DFT results

| crystal | symmetry | case | expt. | method | remark | result |
|---|---|---|---|---|---|---|
| CaMg4Sc | P-6m2 | - | - | MACE-MPA-0 (machine-learned potential) | - | C44 15.71 GPa |
| Lu2GaScO6 | P-6m2 | - | - | LDA | - | direction-averaged hole mass mh (harmonic mean) 1.404 m₀ |
| cubic InN | - | - | band gap = 0.61 eV (zincblende, direct) | AM05 | - | calculated band gap Eg 0.00 eV |
| Li4NCl | R-3m | -3% biaxial strain in the (0001) plane | - | PBE | - | average volume per atom 12.2 A^3/atom |
| 2H-CuScO2 | - | -1% biaxial strain in the (0001) plane | unstrained CuScO2 (P63/mmc): volume = 12.74 Å³/atom (290 K, diffraction) | PBEsol | - | average volume per atom 12.3 A^3/atom |
| ordered Zr0.75Ti0.25O2 | Amm2 | at 4 GPa | - | r2SCAN | doubtful | direction-averaged hole mass mh (harmonic mean) 1.697 m₀ |
| SnZnTe2 | R-3m | at 1 GPa | - | PBEsol+D3(BJ) | - | calculated band gap Eg 0.00 eV |
| BN | Fmm2 | -1% uniaxial strain along [010] | - | GFN1-xTB (tight binding) | - | CBM effective mass 0.94 m₀ |
| V2SiO2 | - | two-dimensional structure | - | BLYP | - | mean density of states in a window of roughly ±0.2 eV centred on EF 0.670 states/eV per atom; spin polarisation near the Fermi level 45.26 %; highest spin moment of any atom 1.527 Bohr magnetons |
| ordered In0.25Al0.75Sb0.5As0.5 | Amm2 | - | - | MACE-MPA-0 (machine-learned potential) | - | lowest zone-centre optic mode frequency (negative when imaginary) 44.91 cm^-1 |
| GaAlN2 | P3m1 | +1.5% shear strain between [0001] and [1-100] | - | PET-OMAD-S (machine-learned potential) | - | E(ε) − E(0) 0.738 meV/atom; shear stress 1.416 GPa |
| Y2HfSiO7 | Cm | - | - | PBEsol | doubtful | direction-averaged hole mass mh (harmonic mean) 1.633 m₀ |